DFT results

DFT (LDA) run on Mo2O9Sr3 (space group R-3c, #167), under 1.5 GPa finished: lattice constant a = 9.527 Å, lattice constant c = 13.12 Å, density = 5.784 g/cm³, mean distance to the nearest neighbour = 2.026 Å, shortest distance from Mo to its first shell of neighbours = 1.789 Å, longest distance from Mo to its first shell of neighbours = 1.789 Å
DFT-PBE run on CHfNNb (space group R3m, #160), ε_[0001] = -0.5%, uniaxial finished: lattice constant a = 3.198 Å, lattice constant c = 15.66 Å, density = 10.68 g/cm³, mean distance to the nearest neighbour = 2.245 Å, shortest distance from N to its first shell of neighbours = 2.279 Å, longest distance from N to its first shell of neighbours = 2.286 Å
DFT-PBE run on Ni5Pt (space group Pmmm, #47), ε_[001] = -2%, uniaxial finished: lattice constant a = 2.601 Å, lattice constant b = 3.582 Å, lattice constant c = 7.548 Å, density = 11.54 g/cm³, mean distance to the nearest neighbour = 2.437 Å, shortest distance from Pt to its first shell of neighbours = 2.576 Å
rev-vdW-DF2 run on CdGeSb2Se5 (space group P3m1, #156), (0001) in-plane biaxial strain of -0.5% finished: lattice constant a = 4.040 Å, lattice constant c = 16.02 Å, density = 6.038 g/cm³, mean distance to the nearest neighbour = 2.815 Å, shortest distance from Cd to its first shell of neighbours = 2.829 Å, longest distance from Cd to its first shell of neighbours = 2.844 Å
DFT-PBE run on Na2LiCo3O6 (space group C2/m), -3% biaxial strain in the (001) plane finished: lattice constant a = 12.74 Å, lattice constant b = 2.819 Å, lattice constant c = 6.197 Å, density = 5.048 g/cm³, mean distance to the nearest neighbour = 1.979 Å, shortest distance from O to its first shell of neighbours = 1.911 Å
DFT-PBE run on In2N5Sc2Y (space group R3m, #160), (0001) in-plane biaxial strain of -1.5% finished: lattice constant a = 3.279 Å, lattice constant c = 40.21 Å, density = 6.367 g/cm³, mean distance to the nearest neighbour = 2.297 Å, shortest distance from Sc to its first shell of neighbours = 2.255 Å, longest distance from Sc to its first shell of neighbours = 2.304 Å
DFT-PBE run on CrPbSn (space group C222, #21) finished: lattice constant a = 5.837 Å, lattice constant b = 10.07 Å, lattice constant c = 14.09 Å
DFT-PBE run on AlEuP2Zn (space group P21/m, #11), ε_[010] = +2.25%, uniaxial finished: lattice constant a = 6.557 Å, lattice constant b = 4.274 Å, lattice constant c = 7.152 Å, density = 5.075 g/cm³, mean distance to the nearest neighbour = 2.527 Å, shortest distance from Zn to its first shell of neighbours = 2.472 Å
DFT-PBE run on Cs2I6Sn double perovskite, ε_[111] = +2%, uniaxial finished: lattice constant a = 12.10 Å, density = 4.303 g/cm³, mean distance to the nearest neighbour = 3.208 Å, shortest distance from Sn to its first shell of neighbours = 2.912 Å, longest distance from Sn to its first shell of neighbours = 2.912 Å, mean transverse strain = -0.412 % [lab value: unstrained Cs2I6Sn (Fm-3m): a = 11.534 Å (10 K, time-of-flight neutron powder diffraction)]
DFT-r2SCAN run on CN4Ti5 (space group I4/m, #87) finished: lattice constant a = 6.739 Å, lattice constant c = 4.250 Å, density = 5.290 g/cm³, mean distance to the nearest neighbour = 2.108 Å, shortest distance from Ti to its first shell of neighbours = 2.102 Å, longest distance from Ti to its first shell of neighbours = 2.163 Å
DFT-PBE run on B8NbRu6V6 (space group P6/m, #175) finished: lattice constant a = 9.243 Å, lattice constant c = 3.003 Å
DFT-PBE run on AlBi2O6Sc (space group P4/mmm, #123), under 2 GPa finished: lattice constant a = 3.952 Å, lattice constant c = 7.753 Å, density = 8.036 g/cm³, mean distance to the nearest neighbour = 2.075 Å, shortest distance from Bi to its first shell of neighbours = 2.719 Å, longest distance from Bi to its first shell of neighbours = 2.817 Å